Simulation summary

orthorhombic Fe-Co-Pt-Ni compound FeCoPtNi (#47)
functional: MACE-MPA-0 (machine-learned potential)
bulk modulus: 206 GPa

PbAl2ZrO6 (Imm2)
functional: PBE
mean electron mass: 1.12 electron masses

Ta3Si5 (P4/mmm)
functional: PBEsol
density of states within about 0.2 eV of the Fermi level: 0.775 states/eV per atom

InGaO₃ II
functional: PBEsol
lattice constant a: 3.329 Å
lattice constant c: 12.06 Å
density: 6.672 g/cm³
mean distance to the nearest neighbour: 1.992 Å
shortest distance from Ga to its first shell of neighbours: 1.922 Å
longest distance from Ga to its first shell of neighbours: 1.963 Å
lab value: a = 3.31, c = 12.039 Å (diffraction)

orthorhombic lead zirconium hafnium oxide (Pb₂ZrHfO₆) (#38)
functional: SevenNet-l3i5 (machine-learned potential)
remark: without LO-TO splitting
top optical phonon: 691 cm⁻¹

Sb₄SSe₅, 2D sheet
functional: PBEsol
ionization potential: 5.33 eV

MoTe2, sheet, -0.8% uniaxial strain in its plane, at right angles to a shortest lattice vector
functional: LDA
electron affinity: 3.90 eV

AlB4N5 (R3m)
functional: PET-MAD-S 1.6 (machine-learned potential)
remark: without LO-TO splitting
top optical phonon: 1244 cm⁻¹

monoclinic Ga₂S₃
functional: HSE06@PBE
computed smallest direct gap: 2.945 eV
lab value: optical gap = 3.44 eV (α, monoclinic)

rhombohedral Co₃SeSn₂S (#160)
functional: LDA
remark: doubtful: it includes the strain energy of another functional's geometry
energy of formation: -0.30 eV per atom

Zn2SSe (P3m1), +1.2% biaxial strain in the (0001) plane
functional: AM05
computed smallest direct gap: 1.490 eV

Ga3Al3NP5 (Cm), +3% uniaxial strain along [010]
functional: PBE
volume: 19.4 Å³ per atom